Computed values

Calculations on langasite-type STGS with r2SCANh yield a lattice constant a of 8.289 Å and a lattice constant c of 5.069 Å. Experiment gives it a = 8.293, c = 5.077 Å (single crystal, single-crystal X-ray diffraction).
With DFT (PBE), we obtain for Ba4Cu3Ge20 clathrate an energy of formation of -0.29 eV/atom.